Task: estimate the r2SCAN meta-GGA result for GaAlNAs (P3m1).
Answer: N(E) within ~0.2 eV of E_F 0.087 states/eV per atom

When SnO2 (P42/mnm) is measured, the volume is 11.92 Å³/atom (diffraction).
Task: estimate the PBEsol+D3(BJ) result for stannic oxide (Fd-3m, no. 227).
Answer: atomic volume 28.5 Å³ per atom

Task: estimate the CHGNet 0.3.0 (machine-learned potential) result for MnZnOTe (P3m1, no. 156) ((0001) plane strained biaxially by +2%, remaining dimensions unchanged) (remark: doubtful: it relaxed to a cell whose proportions differ from the given one's by over 8%).
Answer: E_strain 6.101 meV atom⁻¹ and direction-averaged in-plane stress σ_ip (positive for tension) 2.130 GPa

Task: estimate the DFT (PBE) result for GdHf2Ge2 (I4/mmm, no. 139).
Answer: E_f -0.58 eV/atom

Task: estimate the r2SCAN meta-GGA result for NbVO5 (Cm, no. 8) (-2.4% (001) biaxial strain).
Answer: direction-averaged in-plane stress σ_ip (positive for tension) -7.304 GPa

Experiment gives CsPbI3 (Pnma) at ambient pressure a volume of 44.39 Å³/atom (293 K, diffraction).
Q: What does DFT-LDA give for α-caesium lead iodide (at a pressure of 2 GPa)?
A: The atomic volume is 42.9 Å³ per atom.

Q: What does PET-MAD-S 1.6 (machine-learned potential) give for Hf4TiN5 (I4/mmm, no. 139)?
A: The C44 is 94.15 GPa, the ν (Hill average) is 0.260, the polycrystalline longitudinal sound velocity is 5.759 km s⁻¹, the shear sound speed (polycrystalline) is 3.280 km s⁻¹ and the elastic Debye temperature θ_D is 483.7 K.

Task: estimate the DFT (PBEsol) result for Cd2SSe (P-4m2) (+3% biaxial strain in the (001) plane).
Answer: lattice constant a 4.341 Å, c-axis lattice parameter 5.687 Å, mass density 5.203 g/cm³, mean NN distance 2.575 Å, shortest S–neighbor distance in the first coordination shell 2.555 Å and first-shell S bond distance (max.) 2.555 Å

Task: estimate the DFT (PBE) result for a sheet of HfTiSe6 (on the lattice of HfTiS6).
Answer: computed E_gap 0.00 eV

Task: estimate the DFT (PBEsol) result for La5Si5I3 (C2/m, no. 12) (-3% (001) biaxial strain).
Answer: lattice constant a 23.12 Å, b 4.072 Å, c-axis lattice parameter 16.08 Å, mass density 5.679 g/cm³, mean NN distance 2.831 Å and shortest Si–neighbor distance in the first coordination shell 2.349 Å

Task: estimate the PET-OMAD-S (machine-learned potential) result for titania (P3221, no. 154) (+1.6% (0001) biaxial strain).
Answer: lowest zone-centre optic mode frequency (negative when imaginary) 69.31 cm^-1

Q: What does DFT (PBEsol) give for GeSi5N8 (R-3m, no. 166) (at a pressure of 9 GPa)?
A: The lattice constant a is 5.489 Å, the c-axis lattice parameter is 13.51 Å, the mass density is 4.594 g/cm³, the mean NN distance is 1.803 Å, the shortest Ge–neighbor distance in the first coordination shell is 1.940 Å and the first-shell Ge bond distance (max.) is 1.940 Å.

Task: estimate the DFT (PBEsol) result for Au3Ag2In2Bi3 (C2/m, no. 12) (strained +4.5% in shear between [100] and [010]).
Answer: E_strain 3.017 meV atom⁻¹ and stress in shear 0.819 GPa

Task: estimate the PET-OMat-S (machine-learned potential) result for Ta2VN3 (P-6m2, no. 187) (remark: without LO-TO splitting).
Answer: ω_max(Γ) 564 cm^-1

Q: What does PET-OMat-S+D3(BJ) (machine-learned potential) give for Na2CdSe2 (Ibam)?
A: The E_f is -0.88 eV/atom.

Task: estimate the PBE0@PBE result for a sheet of Sb4Se5S (+1.6% uniaxial strain in its plane, at right angles to a shortest lattice vector).
Answer: computed direct band gap 2.290 eV

Task: estimate the DFT (PBEsol) result for Mo6Al7 (R-3m, no. 166) (uniaxial strain ∥ [11-20]: +1.6%).
Answer: N(E) within ~0.4 eV of E_F 0.569 states/eV per atom, E_strain 3.155 meV atom⁻¹ and applied uniaxial stress (σ > 0 for tension) 4.326 GPa

Q: What does HSE06@PBE give for CdSn2ZnO4 (Imm2, no. 44) (at a pressure of 1.5 GPa)?
A: The computed E_gap is 1.16 eV.

As measured, Rb2CuCl4 (Cmce) has a volume of 28.70 Å³/atom (diffraction).
Task: estimate the DFT (PBEsol) result for Rb2CuCl4 (Cmce).
Answer: atomic volume 27.2 Å³ per atom

Task: estimate the GW (G0W0@PBE) result for TiPtSi (F-43m, no. 216) (cell parameters taken from HfPtSi).
Answer: computed E_gap 1.19 eV

In the lab, InN (P63mc) shows a volume of 15.39 Å³/atom (diffraction).
Q: What does GFN1-xTB (tight binding) give for wurtzite InN (P63mc)?
A: The atomic volume is 17.4 Å³ per atom.

Q: What does PBE+U give for CrVO3 (R3c, no. 161)?
A: The atomic volume is 10.5 Å³ per atom.

In experiments on TiS2 (hexagonal, P-3m1), the density is 3.22 g/cm³.
Task: estimate the DFT (PBEsol) result for titanium(IV) sulfide (Pa-3, no. 205).
Answer: mass density 3.570 g/cm³, mean NN distance 2.434 Å, lattice constant a 5.929 Å and avg. NN distance at the Ti site (6 neighbors) 2.434 Å

Task: estimate the DFT-LDA result for Cr2CN (R-3m, no. 166) (opposite spins on successive (11-20) layers).
Answer: total magnetic moment per atom 0.00 Bohr magnetons per atom

Task: estimate the DFT (PBE) result for Zr3TiO8 (I-42m).
Answer: mass density 5.494 g/cm³, mean NN distance 1.991 Å, lattice constant a 5.073 Å, c-axis lattice parameter 10.56 Å and avg. NN distance at the Ti site (4 neighbors) 1.863 Å

As measured, Mg0.5Zn0.5O (alloy) has a band gap of 4.5 eV (film, metastable solid solution).
Task: estimate the DFT (PBE) result for MgZnO2 (P3m1, no. 156).
Answer: computed E_gap 1.62 eV

Q: What does MACE-MPA-0 (machine-learned potential) give for Si3GePb2 (F222, no. 22)?
A: The E_f is 0.41 eV/atom.

Q: What does DFT (PBE) give for TiPd5 (F-43m, no. 216)?
A: The E_f is -0.18 eV/atom.

Task: estimate the PBE+D3(BJ) result for HfPtS4 (P2/m).
Answer: hole eff. mass (directional harmonic avg.) 0.573 mₑ

Q: What does DFT (PBE) give for NbSi5C3Ge3 (P3m1) (remark: doubtful: it includes the strain energy of another functional's geometry)?
A: The E_f is 0.17 eV/atom.

Q: What does DFT (PBEsol) give for Nb2O2F3 (C2/c) (+1% biaxial strain in the (001) plane)?
A: The E_strain is 1.304 meV atom⁻¹ and the direction-averaged in-plane stress σ_ip (positive for tension) is 1.783 GPa.

Q: What does GFN1-xTB (tight binding) give for Ti3C2 (R3m, no. 160) (+2% (0001) biaxial strain)?
A: The E_strain is 10.95 meV atom⁻¹ and the direction-averaged in-plane stress σ_ip (positive for tension) is 6.642 GPa.